Computed values

1. EuV(PO4)2 [C2/m]: HSE maximum absolute site-projected moment within Eu spheres 6.13 μB, maximum absolute site-projected moment within V spheres 1.36 μB
2. K2CuHCl6 [P21/c]: r2SCAN+rVV10 energy above the hull (EAH) 28 meV/atom, atomization energy per atom 2.92 eV atom⁻¹, D_calc 2.43 g cm⁻³
3. MgIn2Sn3 [Cmmm]: r²SCAN computed band-gap energy (incl. SOC) 0.00 eV
4. Ba3Ga2As4 [C2/c]: r2SCAN+rVV10 average Bader volume of Ba 29.0 Å3, average Bader volume of Ga 17.1 Å3, average Bader volume of As 36.7 Å3
5. NaCl-type TlBr: r2SCAN+rVV10 number of electrons in occupied 6s states per Tl atom 1.9, DOS-weighted average of E − E_VBM over occupied Tl 6s states -3.94 eV, number of electrons in occupied 6p states per Tl atom 0.8, number of electrons in occupied 4p states per Br atom 5.4, DOS-weighted average of E − E_VBM over occupied Br 4p states -2.08 eV
6. Zr3PtAu2Al3 [P-62m]: r²SCAN (remark: metallic, and in good metals electrons carry most of the heat) B/G ratio 2.01, longitudinal sound velocity 5.15 km/s, sound velocity v_T (shear mode) 2.82 km/s, mean sound velocity v_m 3.14 km/s, Θ_D 355 K, minimum lattice contribution to the thermal conductivity 0.87 W/(m·K)
7. La2FeAgN [P4/mmm]: r²SCAN number of electrons in occupied 4d states per Ag atom 9.7, occupied Ag 4d band center relative to the Fermi level -5.24 eV, number of electrons in occupied 2p states per N atom 4.1, occupied N 2p band center relative to the Fermi level -4.25 eV
8. Rb2BaMo2O8 [R-3m]: r²SCAN non-SOC r2SCAN band gap 4.94 eV [measured: optical gap 4.4 eV (UV/Vis-NIR absorption edge)]
9. inverse Heusler Fe2CuAl: HSE computed energy gap 0.00 eV
10. Au8Zn2Al3 [Cmmm]: r²SCAN ΔH_f -0.24 eV atom⁻¹
11. FePt9In2 [P4/mmm]: r²SCAN magnitude of the Fe spin magnetic moment with spin-orbit coupling 3.61 μB, total spin magnetic moment with spin-orbit coupling 4.85 μB per formula unit
12. (C2H5N4)(NO3) [Cc]: r2SCAN+rVV10 m*_DOS (electrons) 9.9 m0, N_c at room temperature 7.8e+20 cm^-3, energy distance from the lowest conduction band to the next 0.00 eV, valence-band hole effective mass 15 m0, m_dh* 12 m0, valence-band effective DOS at room temperature 1.1e+21 cm^-3